Benchmark for C6H12F6N2OSi (P21)

Volume. Calculations give 8.7 Å³/atom with r2SCAN+rVV10. In the lab it is 9.28 Å³/atom (100 K, diffraction).